Calculated properties

Within PET-MAD-S 1.6 (machine-learned potential), WGe2 (I4/mmm) (remark: without LO-TO splitting) is found to have a highest optical phonon frequency at Γ of 265 cm-1.
Within GGA-PBE, HgZnTe2 (P3m1) (remark: without LO-TO splitting) is found to have a highest optical phonon frequency at Γ of 162 cm-1.
cubic Na3Bi was studied in r2SCAN meta-GGA (remark: without LO-TO splitting), where its highest optical phonon frequency at Γ equals 161 cm-1.
Within PET-OMAD-S (machine-learned potential), AlVO4 (I4_1/a) (remark: without LO-TO splitting) is found to have a highest optical phonon frequency at Γ of 846 cm-1.
Within PET-OMat-S (machine-learned potential), YGaAl2N4 (Cm) (remark: without LO-TO splitting) is found to have a highest optical phonon frequency at Γ of 710 cm-1.
Within r2SCAN meta-GGA, MoN (P6_3/mmc) (remark: without LO-TO splitting) is found to have a highest optical phonon frequency at Γ of 601 cm-1.
B1 ZrN was studied in GGA-PBE (remark: without LO-TO splitting), where its highest optical phonon frequency at Γ equals 480 cm-1.
Within PET-MAD-S 1.6 (machine-learned potential), ZrSiC2 (P6_3mc) (remark: without LO-TO splitting) is found to have a highest optical phonon frequency at Γ of 865 cm-1.
Within GGA-PBE, a free-standing 2D crystal of CdZnCl4 (remark: without LO-TO splitting) is found to have a highest optical phonon frequency at Γ of 245 cm-1.
Within GGA-PBEsol, 2H-SiC (P6_3mc) (-1% strain applied along the [0001] axis) (remark: without LO-TO splitting) is found to have a highest optical phonon frequency at Γ of 841 cm-1. Experiment gives unstrained SiC (3-layer polytype, F-43m) a highest zone-centre phonon of 795 cm⁻¹ (Raman).
Within MACE-MPA-0 (machine-learned potential), LaNiZn2 (Cmmm) (remark: without LO-TO splitting) is found to have a highest optical phonon frequency at Γ of 219 cm-1.
6H-ZnS (P63mc) (-4.5% uniaxial strain along [0001], other dimensions held) was studied in GGA-PBE (remark: without LO-TO splitting), where its highest optical phonon frequency at Γ equals 349 cm-1. As measured, unstrained ZnS (F-43m) has a highest zone-centre phonon of 277 cm⁻¹ (Raman scattering at room temperature).